Computed values

DFT (r2SCAN) gives a substitutional Ga impurity at the Au site (Ga_Au) (13-fold site) in gamma-brass Cd8Au5 (site fraction 1/10) (remark: doubtful) a ΔE_sub of 0.54 eV.
DFT (r2SCAN) predicts that orthorhombic ordered TaAs0.5P0.5 in No. 44 has a computed band gap Eg of 0.00 eV.
DFT (r2SCAN) predicts that a neutral O monovacancy (V_O) (site 1 of 3) in orthorhombic Ru2SrBaO6 in No. 44 (30 atoms per supercell) has a density of states within about 0.4 eV of the Fermi energy of 0.302 states/eV per atom, a spin polarization around the Fermi energy of -64.79 %, a total magnetic moment per cell of 12.01 μ_B and a maximum local spin moment of 1.532 μ_B.
DFT-PBE gives a (110)-oriented surface of tetragonal PdCo2Fe in No. 99 (7.5 Å thick film) a magnetic moment of 1.68 μB/atom.
PET-OMat-S (machine-learned potential) gives cubic Co4Mo3VSi4 in No. 215 a formation energy of -0.30 eV/atom.
DFT-PBE predicts that a neutral Te monovacancy (V_Te) (site 1 of 4) in a sheet of Sb3GaSe2Te4 (20 atoms per supercell) has a thickness between the outermost atoms of 7.436 Å, an average displacement of first-nearest-neighbor atoms away from the defect site of 0.227 Å and a maximum host-atom displacement of 0.462 Å.
r²SCAN+D3(BJ) predicts that tetragonal BiOBr in P4/nmm has a computed lowest direct band-gap energy E_dir of 2.786 eV. Experiment gives it a smallest direct gap of 3.0 eV (293 K, optical absorption).
rev-vdW-DF2 gives hexagonal MoW3Se6Te2 in No. 187 an a of 3.360 Å and a c lattice constant of 26.65 Å.
DFT-PBE gives Ge2PBr in Pmn21 an orientationally averaged effective hole mass (harmonic average) of 0.416 m_e.
DFT-PBEsol gives a (11-20)-oriented surface of hexagonal AgNi in No. 187 (8.1 Å thick film) an electron work function of 4.37 eV.
rVV10 gives a neutral Ge-on-S antisite defect (Ge_S) in monoclinic ordered GeS0.25Se0.75 in No. 6 (32 atoms per supercell) a computed max. energy gap near EF of 0.317 eV and a computed energy gap between occupied and unoccupied states of 0.299 eV. In the lab, GeS0.25Se0.75 (alloy, Pnma) shows a band gap of 1.27 eV (nanostructure, diffuse reflectance).
DFT-PBEsol gives a (11-20)-oriented surface of rhombohedral TaLaMg2O6 in No. 148 (8.4 Å thick film) a surface energy per unit area of 0.99 J/m2.
HSE06@PBE gives the (100) surface of RbGeCl3 in P21/m (10.9 Å film) a CBM depth below vacuum of 1.81 eV.
r²SCAN+SOC gives Bi substituting for Sn (site 2 of 2) in GeSi2C2Sn in P3m1 (25% Bi) (remark: doubtful) a density of states within about 0.4 eV of the Fermi energy of 0.147 states/eV per atom.
DFT (LDA) predicts that a free-standing 2D crystal of monoclinic In4TeSeS2 in No. 8 (layer count 2) has a computed lowest direct band-gap energy E_dir of 0.986 eV.
DFT-PBE gives a (11-20)-oriented surface of LiNbO3-type zinc metatitanate in No. 161 (7.7 Å thick film) a CBM depth below vacuum of 4.41 eV.
PET-MAD-S 1.6 (machine-learned potential) gives a sheet of Hf2ZrSeS5 a formation energy of -1.77 eV/atom.
revPBE predicts that Pt3Rh in Pm-3m has a computed band gap Eg of 0.00 eV.
PBE+D3(BJ) gives tetragonal ordered Sn0.5Si0.5O2 in No. 109 a volume of 10.2 Å³/atom.
DFT-PBEsol gives a sheet of TaNbW2S8 a density of states within about 0.4 eV of the Fermi energy of 0.420 states/eV per atom.
DFT-PBEsol gives a (110)-oriented surface of B2 AlSc (11.8 Å thick film) a density of states within about 0.2 eV of the Fermi energy of 0.593 states/eV per atom.
DFT-PBEsol predicts that the (100) surface of TaNb3S8 in Cmmm (8.5 Å film) has a surface energy per unit area of 0.47 J/m2.
optB88-vdW predicts that monoclinic InAlSc2N4 in No. 10 has a computed max. energy gap near EF of 1.468 eV and a computed energy gap between occupied and unoccupied states of 1.468 eV.
rSCAN predicts that a free-standing 2D crystal of Sb2SeTe2 (remark: doubtful) has a CBM depth below vacuum of 4.68 eV.